crystal & space group & case & functional & remark & result & lab value \\
\hline
cubic BaTiO3 & Pm-3m & - & GW (G₀W₀@LDA) & - & computed band gap 3.08 eV & band gap = 3.41 eV (thermal gap from high-temperature equilibrium conductivity (above 600 C), conductivity minimum vs PO2) \\
low cristobalite (silica) & - & uniaxial strain ∥ [001]: -1% & SevenNet-0 (machine-learned potential) & without LO-TO splitting & highest zone-center phonon 1163 cm⁻¹ & unstrained SiO2 (P41212): highest zone-centre phonon = 1196 cm⁻¹ (powder, infrared spectroscopy) \\
C1 In1 V2 & P6_3/mmc & uniaxial strain ∥ [1-100]: +3% & rSCAN & - & density of states within about 0.2 eV of the Fermi level 0.676 states/eV per atom & - \\
Ga2 Se1 Te1 & - & 2D sheet, in-plane strain: +3%, biaxial & revPBE & doubtful & electron affinity 4.62 eV & - \\
Al1 Ga1 In1 Sb3 & P3m1 & - & PBE & doubtful & elastic constant C44 21.58 GPa; Poisson's ratio (Hill average) 0.314; Vickers hardness (empirical estimate) 2.741 GPa; longitudinal speed of sound in a polycrystal 3.677 km/s; transverse speed of sound in a polycrystal 1.915 km/s; elastic Debye temperature 200.4 K & - \\
Ba1 O6 Sn1 Zr2 & Pmm2 & (010) in-plane biaxial strain of -3.6%, no out-of-plane cell relaxation & PBE & - & mean distance to the nearest neighbour 2.141 Å; shortest distance from Sn to its first shell of neighbours 2.360 Å; longest distance from Sn to its first shell of neighbours 2.369 Å & - \\
Hg1 Se2 Zn1 & P3m1 & constrained to the HgZnS2 lattice & Stillinger-Weber (force field) & - & lowest optical phonon at the zone centre (negative if imaginary) 75.51 cm⁻¹ & - \\
Ag1 Ba2 Ni3 O6 & Fmmm & - & PBE+U & - & largest spin moment on one atom 1.660 μB & - \\
Nb3MoCo8 & P-4m2 & - & LDA & - & computed band gap 0.00 eV & - \\
Mo2 S1 Se3 & P3m1 & - & GW (G₀W₀@LDA) & doubtful & computed band gap 1.00 eV & - \\
Hf1 O6 Pb2 Ti1 & I4mm & - & rev-vdW-DF2 & - & computed band gap 2.26 eV & - \\
A7 antimony & - & - & PBEsol & without LO-TO splitting & highest zone-center phonon 138 cm⁻¹ & highest zone-centre phonon = 150 cm⁻¹ (at room temperature, by Raman spectroscopy, on crystalline antimony of 99.999% purity) \\
Ge1 O6 Si2 & C2 & uniaxial strain ∥ [001]: +1.2% & HSE06@PBE & - & computed band gap 6.66 eV & - \\
Al1 Ga1 O3 & Cm & - & BLYP+D3(BJ) & - & electron effective mass 0.33 electron masses & - \\
Ge1 O4 Sn1 & P2_1/c & +3% (001) biaxial strain & LDA & - & electron effective mass 0.15 electron masses & - \\
S1 Se1 Sn1 Zn1 & - & 2D sheet, in-plane uniaxial ε = +1%, ⊥ shortest lattice translation & PW91 & doubtful & ionization energy 5.01 eV & - \\
Nb2WRuO8 & Cmm2 & - & PBE & - & longest distance from Ru to its first shell of neighbours 2.080 Å & - \\
Ge2 Ti1 Zr1 & Cmmm & - & PBE & without LO-TO splitting & highest zone-center phonon 262 cm⁻¹ & - \\
RbAuSe & Cmcm & +2.4% biaxial strain in the (100) plane, other dimensions held & r2SCAN & - & hole mass (harmonic mean over directions) 0.821 m_e & - \\
As1 In2 P1 & P-4m2 & +2.25% (001) biaxial strain & WC & - & computed band gap 0.00 eV & - \\
FeB-type titanium monosilicide & - & ε = +3% along [100], all other strain components zero & PET-MAD-S 1.6 (machine-learned potential) & - & energy relative to the unstrained cell 8.799 meV/atom; uniaxial stress, positive in tension 6.268 GPa & - \\
Hf2 Mg1 O6 Zn1 & R3 & - & r2SCAN & doubtful & hole mass (harmonic mean over directions) 2.218 m_e & - \\
Fe1 Ni2 & I4/mmm & - & PBEsol & - & density of states within about 0.2 eV of the Fermi level 0.839 states/eV per atom; mean Fermi velocity 3.566 10⁵ m/s; spin polarisation near the Fermi level -51.34 %; largest spin moment on one atom 2.531 μB & - \\
hexagonal Ag2O & P-3m1 & +1.5% biaxial strain in the (0001) plane & LDA & - & lowest optical phonon at the zone centre (negative if imaginary) 138.6 cm⁻¹ & - \\